First-principles data

Compound, Symmetry, System, Functional, Remark, Result, measured
(101̄0) trigonal NiCu₂Al₃ surface, "P3̄m1, #164", d_slab = 7.1 Å, optB86b-vdW, -, work function 4.44 eV, -
L10-ordered MnGa, -, "molybdenum-for-manganese substitution (Mo_Mn), doped with 25% molybdenum and biaxially strained by +1.5% in the (001) plane", AM05, -, density of electronic states g(E) within roughly 0.4 eV on either side of the Fermi level 0.584 states/eV per atom; spin polarisation in the vicinity of the Fermi level -13.60 %; total magnetization of the cell 8.737 μ_B; largest atomic spin magnetic moment 2.769 μ_B, -
AlGaN2, Pmc21, -, GGA-PBE, doubtful: it includes the strain energy of another functional's geometry, mixing energy relative to GaN and AlN in the P63mc structure 0.508 meV per atom, -
MgSn3O4, -, sheet, HSE06@PBE, doubtful, electron affinity (EA) 2.50 eV, -
monoclinic AlTaO₄, "C2/m, #12", -, r²SCAN, -, V/N 11.8 Å3/atom, volume = 11.73 Å³/atom (diffraction)
(010) monoclinic Ge₅STe₄ surface, "Cm, #8", d_slab = 4.1 Å, GGA-PBE, -, electron affinity (EA) 3.94 eV, -
triclinic Ga₆As₃PN₂, "P1, #1", -, r2SCAN+rVV10, doubtful: it includes the strain energy of another functional's geometry, mixing energy relative to Ga₃P₂N and Ga₃As₂N in the Cmc21 structure 2.611 meV per atom, -
(101̄0) trigonal Cu₅Zn surface, "P3̄m1, #164", d_slab = 8.8 Å, BLYP, doubtful, density of electronic states g(E) within roughly 0.2 eV on either side of the Fermi level 0.281 states/eV per atom, -
zincblende InAs, -, -, HSE06, -, calculated band gap 0.00 eV, "band gap = 0.35 eV (cubic, 293 K)"
YSn3, Pm-3m, "(111) surface, 8.0 Å film", PBEsol+SOC, doubtful, density of electronic states g(E) within roughly 0.2 eV on either side of the Fermi level 0.367 states/eV per atom, -
hexagonal CrNi₃, "P6̄m2, #187", -, SevenNet-l3i5 (machine-learned potential), -, elastic constant C44 57.41 GPa; polycrystalline Poisson's ratio ν (Hill average) 0.369; polycrystalline longitudinal sound velocity 6.373 km/s; shear sound speed (polycrystalline) 2.906 km/s; Debye temperature from elastic wave velocities 438.2 K, -
tetragonal Ge₂CO₂, "I4̄m2, #119", "sheet, 4 monolayers", HSE06, -, IP 8.40 eV, -